crystal  space group  system  theory  atomic volume [Å^3/atom]  lab value
WTiSSe3  P3m1  +3% biaxial strain in the (0001) plane  LDA  20.3  -
monoclinic CrNiB₈  C2/m  -  PBEsol  7.5  -
orthorhombic Ti₂CN  Cmmm  -  GFN1-xTB (tight binding)  9.5  -
PbSiGe2  Pmm2  -0.8% uniaxial strain along [100]  PET-MAD-S 1.6 (machine-learned potential)  26.5  -
trigonal Al₃B₅N₈  P3m1  P = 3 GPa  r2SCAN+D3(BJ)  9.5  -
TlInS2-III  P63/mmc  -1% biaxial strain in the (11-20) plane  MACE-MPA-0 (machine-learned potential)  24.4  unstrained TlInS2 (P63/mmc): volume = 23.43 Å³/atom (diffraction)
orthorhombic AlB₃N₄  Imm2  P = 2 GPa  MACE-MPA-0+D3(BJ) (machine-learned potential)  9.1  -
cubic GeTe  -  -  LDA  25.1  volume = 26.81 Å³/atom (diffraction)
orthorhombic Mg₇SiN₆  Ibam  +0.8% isotropic strain within the (001) plane  MACE-MPA-0+D3(BJ) (machine-learned potential)  11.2  -
rhombohedral ordered InP₀.₅As₀.₂₅Sb₀.₂₅  R3m  -  GFN1-xTB (tight binding)  28.6  -
orthorhombic HfTiN  Pmn2₁  -  PET-OMAD-S (machine-learned potential)  13.5  -
cubic W₃Pt  Pm3̄m  -  PBE  15.9  -
hexagonal Sc₂H₃P₃O₉  P6₃/m  +2.4% isotropic strain within the (0001) plane  SevenNet-0 (machine-learned potential)  15.1  unstrained Sc2H3P3O9 (P63/m): volume = 13.52 Å³/atom (293 K, diffraction)
trigonal Ge₂SbInTe₅  P3m1  -  rVV10  31.0  -
monoclinic InSbTe₃  Cc  -  MACE-MPA-0 (machine-learned potential)  38.7  -
Zr3MoN4  Cmmm  at 12 GPa  MACE-MPA-0 (machine-learned potential)  11.3  -